When IrGd2Si3 (space group P6/mmm) is calculated with PBE+U, the net magnetization is 1.78 μB per atom.
We ran r²SCAN on Zn3FeNaF9 (space group P-6c2) and found that its net magnetization is 0.29 μB per atom.
We ran vdW-DF-C09 on Cu3Co (space group P4/mmm) and found that its net magnetization is 0.33 μB per atom.
When CrN (space group I4/mmm) (+2.4% biaxial strain in the (001) plane) is calculated with PBE, the net magnetization is 0.00 μB per atom.
We ran PBE on CrTi4C5 (space group R-3m) ((0001) biaxial strain, ε = -1%) and found that its net magnetization is 0.02 μB per atom.
We ran r²SCAN on MnSiN2 (space group Pna21) (spins alternating (001) planes) and found that its net magnetization is 0.00 μB per atom.
When ReWS3Se (space group P3m1) is calculated with HSE06, the net magnetization is 0.12 μB per atom.
We ran PBEsol on NiCoFe2 (space group P4/mmm) ([100] axis strained by -2.25%, remaining dimensions unchanged) and found that its net magnetization is 1.70 μB per atom.
When C15 Co2Nb (space group Fd-3m) ((001) biaxial strain, ε = +1.5%) is calculated with PBE, the net magnetization is 0.14 μB per atom.
We ran LDA on Re2Se3Te (space group P3m1) (on the lattice of W2Se3Te) and found that its net magnetization is 0.00 μB per atom.
We ran PBE+U on ABW-type FeCsSiO4 and found that its net magnetization is 0.00 μB per atom.
We ran LDA on MnZnTe2 (space group R3m) (on the lattice of CoZnTe2) and found that its net magnetization is 1.10 μB per atom.
We ran r²SCAN on ErAgOS (space group I-4m2) and found that its net magnetization is 0.72 μB per atom.
When cubic perovskite barium ruthenate is calculated with revTPSS, the net magnetization is 0.43 μB per atom. Experiment gives BaRuO3 (Pm-3m) a saturation moment per atom of 0.16 μB (3C cubic perovskite).
We ran r²SCAN on MoCr6Ba4O16 (space group Fmm2) and found that its net magnetization is 0.00 μB per atom.
We ran r²SCAN on SmOCl (samarium oxychloride) (space group P4/nmm) and found that its net magnetization is 1.67 μB per atom.
When RuTiSr2O6 (space group P4/mmm) (strained +4.5% in shear between [100] and [001]) is calculated with LDA, the net magnetization is 0.00 μB per atom.
We ran r²SCAN on Fe3AgF10 (space group Cc) and found that its net magnetization is 0.00 μB per atom.
We ran PBE on HfSnVSe6 (space group P3m1) and found that its net magnetization is 0.13 μB per atom.
When rhombohedral BFO (biaxially strained by +1% in the (0001) plane, cell otherwise fixed) is calculated with PBE, the net magnetization is 0.00 μB per atom. In experiments on BiFeO3 (perovskite), the saturation moment per atom is 0.01 μB (in a saturating field, 5 K, weak ferromagnetism of canted antiferromagnet, epitaxial film, SQUID magnetometry).
When FeAlN2O8 (space group C2) is calculated with revPBE, the net magnetization is 0.42 μB per atom.
When MnZnKF6 (space group Imma) is calculated with r²SCAN, the net magnetization is 0.00 μB per atom.
When LiTlMn4O10 (space group Pm) is calculated with PBE+U, the net magnetization is 0.75 μB per atom.
We ran rSCAN on VWO4 (space group Pmn21) and found that its net magnetization is 0.34 μB per atom.